Computed values

Zr2WSi2 (space group P4/mbm) was studied in vdW-DF-cx, where its V/N equals 16.8 Å³ per atom.
Within PBEsol, Mg3ZnO4 (space group Cmmm) (at a pressure of 4 GPa) is found to have a V/N of 9.2 Å³ per atom.
GaAl3As2PSb (space group Pm) was studied in PET-OMAD-S (machine-learned potential), where its V/N equals 23.7 Å³ per atom.
Within r²SCAN, BaTiO3 (space group R-3) is found to have a V/N of 14.4 Å³ per atom. Experimentally, BaTiO3 (R3m) has a volume of 12.85 Å³/atom (diffraction).
Within SevenNet-0 (machine-learned potential), La2Ni8PtSi (space group Immm) is found to have a V/N of 14.8 Å³ per atom.
AgHg2InSe4 (space group I-42m) was studied in HSE06, where its V/N equals 28.8 Å³ per atom.
Fr2AgBiBr3Cl3 (space group Fmm2) was studied in PBEsol, where its V/N equals 33.0 Å³ per atom.
La4PAsSb2 (space group P2/m) (+1% strain applied along the [001] axis) was studied in HSE06, where its V/N equals 31.7 Å³ per atom.
Within r²SCAN, MnGe (space group P213) is found to have a V/N of 13.8 Å³ per atom.
Sr2YNbO6 (space group C2/m) was studied in PBEsol, where its V/N equals 13.9 Å³ per atom. As measured, Sr2YNbO6 (P21/c) has a volume of 14.05 Å³/atom (293 K, diffraction).
Zr3In (space group P63/mmc) was studied in PET-OMat-S (machine-learned potential), where its V/N equals 22.5 Å³ per atom. Experiment gives Zr3In (Pm-3m) a volume of 22.18 Å³/atom (diffraction).
Zr2Cu3Si (space group R-3m) was studied in r²SCAN, where its V/N equals 15.0 Å³ per atom.
Within LDA, RhCoAl2 (space group Fm-3m) is found to have a V/N of 12.0 Å³ per atom.
Within PBEsol, ScPt2Zn3 (space group P6/mmm) (+1% biaxial strain in the (0001) plane) is found to have a V/N of 16.1 Å³ per atom.
Within r2SCAN+SOC, K2CaTe2 (space group Ibam) is found to have a V/N of 43.2 Å³ per atom.
Within r²SCAN, K3ScNb2O8 (space group P-3m1) is found to have a V/N of 16.3 Å³ per atom.
Sr2CdSe3 (space group Immm) was studied in PBEsol, where its V/N equals 27.3 Å³ per atom.
LaLuTa2O8 (space group C2) was studied in r2SCAN+rVV10, where its V/N equals 12.7 Å³ per atom.
MoC (space group Cmcm) (at a pressure of 8 GPa) was studied in r²SCAN, where its V/N equals 10.7 Å³ per atom.
MgIr2Ga (space group P4/mmm) was studied in SCAN+rVV10, where its V/N equals 13.6 Å³ per atom.
Sr3AsBr3 (space group Pm-3m) was studied in r²SCAN, where its V/N equals 34.9 Å³ per atom.
Within r²SCAN, BaLaTe2 (space group R-3m) (-1% (0001) biaxial strain) is found to have a V/N of 38.0 Å³ per atom.
Within r²SCAN, Sr2PtH4 (space group I4/mmm) is found to have a V/N of 14.7 Å³ per atom.
Zn4SeS2Te (space group Cm) (+2.4% strain applied along the [100] axis) was studied in PBEsol, where its V/N equals 22.3 Å³ per atom.